Hf4TaC2N3 in R-3m, #166 by DFT-LDA → volume 11.2 Å³ per atom
PdNi in P-6m2 by DFT-LDA → net magnetic moment 0.52 μB per atom
CdI2, two-dimensional (2D) nanosheet by DFT (r2SCAN) → ionization potential 6.70 eV
AlInSb2 in R3m, #160, at 8 GPa by GW (G0W0 from PBE) → theoretical band gap 1.25 eV
α-Sn in Fd-3m, at 1.5 GPa by DFT (PBE) → density of states within about 0.2 eV of the Fermi level 0.036 states/eV per atom
Gd2O3 in P6/mmm, #191 by DFT (r2SCAN) (remark: doubtful: it includes the strain energy of another functional's geometry) → energy relative to the P-3m1 structure 208.9 meV/atom
ZrHfO4 in Pmmn, #59, -3% (001) biaxial strain, out-of-plane dimension fixed by PET-MAD-S 1.6 (machine-learned potential) → energy relative to the unstrained cell 40.84 meV/atom, mean in-plane stress, positive in tension -20.71 GPa
Ti2S3Se in P3m1, #156, under biaxial strain of -2.4% in the (0001) plane by DFT (PBEsol) → theoretical band gap 0.00 eV
AlGa2InO6 in Cm, #8 by MACE-MPA-0 (machine-learned potential) → bulk modulus 141 GPa
α-PbO2-type TiO2 by rigid-ion Morse (force field) → shear modulus (Hill average) 111.8 GPa, Young's modulus (Hill average) 287.0 GPa, Poisson's ratio (Hill average) 0.284, longitudinal speed of sound in a polycrystal 9.340 km/s, transverse speed of sound in a polycrystal 5.130 km/s, elastic Debye temperature 779.8 K [experimental value: TiO2 (P42/mnm): Poisson's ratio = 0.28 (296 K, purity 99.6%, sample density 4.01 g/cm3); TiO2 (rutile, P42/mnm): shear modulus = 111.5 GPa (polycrystal, 298 K), Young's modulus = 283 GPa (ceramic), longitudinal speed of sound = 9.253 km/s (single crystal, 298 K, Hill average from single-crystal constants, ultrasonic pulse), transverse speed of sound = 5.04 km/s (isotropic polycrystalline average), Debye temperature = 778 K (295 K, calorimetric, specific heat)]
cuprite Cu2O, under biaxial strain of +2.4% in the (110) plane by DFT (PBEsol) → volume 12.7 Å³ per atom [experimental value: unstrained Cu2O (Pn-3m): volume = 12.97 Å³/atom (diffraction)]
2H delafossite GaCuO2 by WC → volume 11.0 Å³ per atom [experimental value: GaCuO2 (R-3m): volume = 11.32 Å³/atom (diffraction)]